Computed values

With DFT-PBEsol, we obtain for Ru2NiGe2 (ruthenium nickel germanide) (I4mm, No. 107) an energy of formation of -0.2 eV per atom.
With DFT-r2SCAN, we obtain for the Mn-Co-Al compound MnCo2Al (P4/mmm, No. 123) an energy of formation of -0.4 eV per atom. Experimentally, MnCo2Al (alloy, Pm-3m) has a formation enthalpy of -0.2861 eV/atom (298 K, high-temperature direct synthesis calorimetry).
With rev-vdW-DF2, we obtain for Nb1 S2 Se4 Ti2 (P3m1, No. 156) an energy of formation of -1.1 eV per atom.
Calculations on Rb2SnSb2 (rubidium tin antimonide) (Ibam, No. 72) with DFT-r2SCAN yield a volume of 44 Å³ per atom.
With v2-sregTM, we obtain for B2 SrS (at 1.5 GPa) a mean electron mass of 0.36 electron masses.
Calculations on Ag2 Na1 S3 Se1 V1 (Cm, No. 8) with r2SCAN0 yield a calculated band gap of 2.5 eV.
Calculations on In1 La4 Sb1 Se2 (P2/m, No. 10) with DFT-PBEsol yield a lowest optical phonon at the zone centre (negative if imaginary) of 58.71 cm⁻¹.
Calculations on the Pd-Cd-In compound PdCdIn4 (P4/mmm, No. 123) with PET-OMat-S (machine-learned potential) (remark: without LO-TO splitting) yield a top optical phonon of 143 cm⁻¹.
Calculations on the Pd-Ag-Cu-Sn compound Pd5Ag2Cu2Sn3 (Imm2, No. 44) (+2.4% uniaxial strain along [001], other dimensions held) with DFT-HSE06 yield a density of states within about 0.4 eV of the Fermi level of 0.293 states/eV per atom.
With DFT-r2SCAN, we obtain for the Fe-Ir-Ni compound Fe4Ir3Ni (I4/mmm, No. 139) (remark: not the ground state) a density of states within about 0.2 eV of the Fermi level of 1.126 states/eV per atom, a spin polarisation near the Fermi level of 1.05 % and a largest spin moment on one atom of 2.847 μB.
Calculations on the Hf-Mn-Ag compound Hf3Mn2Ag (P4/mmm, No. 123) (at 10 GPa) with r2SCAN+rVV10 yield a density of states within about 0.2 eV of the Fermi level of 0.583 states/eV per atom.
With DFT-r2SCAN, we obtain for the Hf-Ru-Ni compound HfRuNi4 (F-43m, No. 216) a net moment of 0.4 μB per atom.
Calculations on the Cr-Ir compound Cr5Ir (P4/mmm, No. 123) (-3% biaxial strain in the (100) plane) with DFT-PBEsol yield a calculated band gap of 0.0 eV.
Calculations on Mg2SnZnO4 (P2/m) (at 4 GPa) with SCAN yield a calculated band gap of 0.7 eV.
Calculations on Br3 Ge1 H4 N1 (R3, No. 146) (on the lattice of H4GeNCl3) with HSE06+BSE yield a median energy of the optical transitions of 4.513 eV.
Calculations on C4 Hf1 Si3 (Amm2, No. 38) with DFT-r2SCAN yield a volume of 12 Å³ per atom.
With mBEEF, we obtain for Hf2Cu2SnSiAs2 (P-4m2) a density of states within about 0.2 eV of the Fermi level of 0.142 states/eV per atom.
With DFT-PBEsol, we obtain for NaAuO2 (sodium gold oxide) (C2/m, No. 12) a volume of 13 Å³ per atom.
With DFT (LDA), we obtain for CaSn2Se3 (calcium tin selenide) (P-3m1, No. 164) (remark: doubtful: the gap is so narrow that the bands may be inverted) a hole mass (harmonic mean over directions) of 0.149 m_e.
Calculations on the Ti-Mo-Ni compound Ti5Mo4Ni (P4/mmm, No. 123) with DFT-PBEsol yield a density of states within about 0.2 eV of the Fermi level of 1.256 states/eV per atom.
With LAK, we obtain for CsRb2RhO4 (cesium rubidium rhodium oxide) (I-4m2, No. 119) (remark: doubtful: it includes the strain energy of another functional's geometry) an energy of formation of -1.3 eV per atom.
Calculations on an isolated sheet of WMo2S6 (tungsten molybdenum sulfide) with MS2 yield an electron affinity of 4.4 eV.
Calculations on SnPtO4 (tin platinum oxide) (Cmmm, No. 65) with mBEEF yield an energy of formation of -1.2 eV per atom.
Calculations on As1 B3 In1 P3 (Cm, No. 8) (at 2 GPa) with DFT (LDA) yield a density of states within about 0.2 eV of the Fermi level of 0.055 states/eV per atom.
Calculations on Au3 Ga4 Mg2 Sr2 Zn1 (Cm, No. 8) with DFT-r2SCAN yield a calculated band gap of 0.0 eV.
With DD-PBE0, we obtain for Al4 As2 Ga1 Sb3 (I-4m2, No. 119) (-1.5% biaxial strain in the (001) plane) a calculated band gap of 1.3 eV.
Calculations on HfMo3Cr2N6 (hafnium molybdenum chromium nitride) (P3m1, No. 156) with MACE-MPA-0 (machine-learned potential) (remark: without LO-TO splitting) yield a top optical phonon of 570 cm⁻¹.
With DFT-r2SCAN, we obtain for ZnMn4Se2Te3 (I-4m2) a density of 4.745 g/cm³, a mean distance to the nearest neighbour of 2.620 Å, a lattice constant a of 4.345 Å, a lattice constant c of 30.62 Å and a mean distance from the Zn site to its 4 nearest neighbours of 2.654 Å.
With DFT-r2SCAN, we obtain for W2Nb2C3 (tungsten niobium carbide) (C2/m, No. 12) a volume of 12 Å³ per atom.
With DFT-HSE06, we obtain for the Mn-Fe-Pt-Ni compound Mn2FePtNi8 (Cm, No. 8) (+1.6% biaxial strain in the (100) plane) a net moment of 1.4 μB per atom.
Calculations on O6 Ru1 Sb2 Ti1 (C2/m, No. 12) with DFT-r2SCAN yield a mean distance from the Sb site to its 9 nearest neighbours of 2.632 Å.
Calculations on α-As (-1.2% biaxial strain in the (0001) plane) with r2SCAN+rVV10 yield a volume of 22 Å³ per atom. Experimentally, unstrained As (R-3m) has a volume of 21.33 Å³/atom (78 K, diffraction).